First-principles data

CsH3Cd2S2O10 (space group C2/m), on the lattice of CsH3Cu2S2O10 by DFT-HSE06 -> computed minimum direct energy gap 5.193 eV
CaSb4 (space group P2_1/c) by HSE03 -> computed minimum direct energy gap 0.583 eV
AgCsO (space group I4/mmm) by DFT-HSE06 -> computed minimum direct energy gap 2.716 eV, arithmetic mean of the Voigt and Reuss shear moduli 8.60 GPa, Hill Young's modulus EH 22.95 GPa, C11 38.46 GPa, C12 15.40 GPa, C13 15.11 GPa
MgB2GeO6 (space group R-3), +3% shear strain between [1-100] and [0001] by DD-r2SCANH -> computed minimum direct energy gap 8.538 eV
CsSbF4 (space group C2), constrained to the CsAsF4 lattice by DD-r2SCANH -> computed minimum direct energy gap 7.889 eV
BaBPO5 (space group P3221) by DFT-HSE06 -> computed minimum direct energy gap 7.580 eV, median photon energy hν for optical transitions 14.98 eV
La7YO12 (space group Pm), at 6 GPa by DFT-PBEsol -> computed minimum direct energy gap 2.538 eV
PbHgS2 (space group P-4m2) by r2SCAN+rVV10 -> computed minimum direct energy gap 1.196 eV
ordered Sn0.625Ge0.375O (space group P4mm) by LAK -> computed minimum direct energy gap 1.816 eV
Zr2HfSe6 (space group P-31c) by GLLB-SC -> computed minimum direct energy gap 1.685 eV
ScNbF8 (space group Amm2) by DD-r2SCANH -> computed minimum direct energy gap 8.366 eV
ordered In0.25Al0.75S (space group P6_3mc) by HSE06+D3 -> computed minimum direct energy gap 3.195 eV
4H-GaSe by HSE06+D3 -> computed minimum direct energy gap 1.914 eV [expt.: GaSe (P63mc): band gap 2.3 eV (film, 3 layers, 77 K, scanning tunnelling spectroscopy)]
Ca2B2SiO7 (space group P-421m), +2% uniaxial strain along [100], other dimensions held by DFT-HSE06 -> computed minimum direct energy gap 7.644 eV
MgS (space group P6_3mc) by PBE0 -> computed minimum direct energy gap 5.278 eV
C6H2B2Cl2S4 (space group P-1), pressurized to 2 GPa by PBEsol+D3(BJ) -> computed minimum direct energy gap 2.777 eV